Simulation summary

At the r2SCAN level, In5P4As (#82) shows a V/N of 26 A^3/atom.
At the MS2 level, Mg3SnSe2Te2 (#47) shows a V/N of 25 A^3/atom.
At the r2SCAN level, Hf3SnO8 (#38) shows a V/N of 11 A^3/atom.
At the PBE level, Na2CdSnO4 (#187) shows a V/N of 15 A^3/atom.
At the PBEsol level, FeCoPd (#107) shows a V/N of 12 A^3/atom.
At the PET-OMat-S (machine-learned potential) level, ZnZrH6 (#166) (at 20 GPa) shows a V/N of 6 A^3/atom.
According to PET-OMat-S (machine-learned potential), fcc In has a V/N of 28 A^3/atom. As measured, In (I4/mmm) has a volume of 26.14 Å³/atom (diffraction).
According to PET-MAD-S 1.6 (machine-learned potential), Ti8Si5Ge3 (#10) has a V/N of 15 A^3/atom.
According to PBEsol, Cr3Si-type Nb3Al has a V/N of 17 A^3/atom.
According to r2SCAN, fluorite HfO2 (at 6 GPa) has a V/N of 10 A^3/atom. As measured, HfO2 (Fm-3m) at ambient pressure has a volume of 11.15 Å³/atom (diffraction).
According to PBE, GeHfO3 (#221) has a V/N of 14 A^3/atom.
At the PBE+U level, MgLa2CrO6 (P-1) shows a V/N of 12 A^3/atom.
At the PBEsol level, TiW4 (#69) (-0.8% biaxial strain in the (001) plane) shows a V/N of 16 A^3/atom.
At the r2SCAN level, GaAlN2 (#26) (-3% uniaxial strain along [010]) shows a V/N of 11 A^3/atom.
At the RPBE level, C15 CaPt2 shows a V/N of 20 A^3/atom.
At the PBEsol level, Pt5Pd3Si8 (#6) (at 1.5 GPa) shows a V/N of 15 A^3/atom.